inverse spinel iron orthotitanate (space group Imma)
functional: r²SCANh
net moment: 0.00 μB per atom
lab value: Fe2TiO4 (spinel, Fd-3m): saturation moment per atom = 0.0514 μB

perovskite potassium magnesium fluoride (space group Pm3̄m)
functional: HSE06+D3
energy of formation: -3.51 eV per atom

FeB-type lanthanum monosilicide (space group Pnma)
functional: r²SCAN0
lattice constant a: 8.437 Å
lattice constant b: 4.021 Å
lattice constant c: 6.073 Å
lab value: a = 8.38, b = 3.99, c = 6.02 Å (diffraction, on the paper's own axes)

LiCa₃OsO₆ (space group R3̄c)
functional: optB88-vdW
theoretical band gap: 0.78 eV

Ti3GeC2 (space group P63/mmc)
functional: optB86b-vdW
elastic constant C33: 339 GPa
elastic constant C44: 139 GPa
elastic constant C66: 135 GPa

palladium(II) selenide (PdSe) (space group P4₂/mbc)
functional: BLYP
lattice constant a: 12.033 Å
lattice constant c: 7.276 Å
lab value: a = 11.565, c = 6.998 Å

P-phase NaNbO3 (space group Pbcm)
functional: optB86b-vdW
lattice constant a: 5.512 Å
lattice constant b: 5.583 Å
lattice constant c: 15.509 Å
lab value: a = 3.915 Å (perovskite, on the paper's own axes)

calcium magnesium metasilicate diopside
functional: vdW-DF2
energy of formation: -3.18 eV per atom
lab value: formation enthalpy = -3206.2 kJ/mol (diopside, 298 K)

potassium tetraborate (K₂B₄O₇) (space group P1̄)
functional: r²SCAN+rVV10
cohesive energy: 6.22 eV per atom

niobium pentaiodide (NbI₅) (space group P1̄), on the r2SCAN+rVV10 structure
functional: HSE06 with spin-orbit coupling
theoretical least direct gap: 1.11 eV

GdAlO3 perovskite (space group Pnma)
functional: DFT (PBEsol)
spin moment of Gd: 6.79 μB
lab value: ordered moment = 6.1 μB (for Gd, below 0.83 of the Néel temperature, neutron diffraction)

BaCuSeF (space group P4/nmm)
functional: HSE06 hybrid DFT
theoretical band gap: 2.61 eV
lab value: band gap = 3.0 eV (optical measurement)

NaLiHSiB3O8 (space group P21/c)
functional: vdW-DF2
volume: 10.2 Å³ per atom
lab value: volume = 9.90 Å³/atom (298 K, diffraction)

Pd (space group Fm-3m)
functional: DFT (PBEsol)
isotropic shear modulus: 52.1 GPa
isotropic Young's modulus: 144 GPa
isotropic Poisson's ratio: 0.383
elastic constant C11: 247 GPa
elastic constant C12: 184 GPa
elastic constant C13: 184 GPa
lab value: shear modulus = 43 GPa (polycrystal), Young's modulus = 117 GPa (99.5% purity), Poisson's ratio = 0.39 (296 K, annealed), C11 = 227.1 GPa (fcc, 298 K), C12 = 177.1 GPa (single crystal, 293 K, ultrasonic)

YAG (YAG) (space group Ia3̄d)
functional: HSE06+D3
bulk modulus: 196 GPa
lab value: bulk modulus = 178.2 GPa (ceramic)

rock-salt barium selenide (space group Fm3̄m), on the r2SCAN+rVV10 structure
functional: r2SCAN meta-GGA
electronic permittivity: 4.79
lab value: electronic permittivity = 4.97 (rock-salt)

beryllium hexaaluminate (BeAl₆O₁₀) (space group P2₁/c)
functional: r2SCAN meta-GGA
lattice constant a: 8.918 Å
lattice constant b: 13.810 Å
lattice constant c: 9.547 Å
cell angle β: 90.02 degrees

perovskite barium zirconium sulfide
functional: revTPSS
lattice constant a: 7.135 Å
lattice constant b: 10.016 Å
lattice constant c: 7.003 Å
lab value: a = 7.056, b = 9.962, c = 6.996 Å (distorted perovskite (GdFeO3 type), single crystal, 100 K, Pnma setting, single-crystal X-ray diffraction, on the paper's own axes)

rutile-type ruthenium dioxide
functional: PBE0
remark: in its own antiferromagnetic order
net moment: 0.00 μB per atom

CeNiC₂ (space group Amm2)
functional: HSE06+D3
net moment: 0.31 μB per atom

cubic BaZrO3 (space group Pm-3m), on the r2SCAN structure
functional: HSE06 with spin-orbit coupling
theoretical band gap: 4.66 eV
lab value: band gap = 5.0 eV (perovskite, powder, optical spectroscopy)

2H-tungsten diselenide (space group P6₃/mmc)
functional: optB86b-vdW
remark: without LO-TO splitting
top optical phonon: 301 cm⁻¹
lab value: highest zone-centre phonon = 310 cm⁻¹ (resonant Raman scattering)

CdI2-type manganese(II) iodide
functional: LAK
energy of formation: -0.82 eV per atom
lab value: formation enthalpy = -59.3 kcal/mol (298 K)

SrCu₂O₂ (space group I4₁/amd)
functional: PBE0
energy of formation: -1.46 eV per atom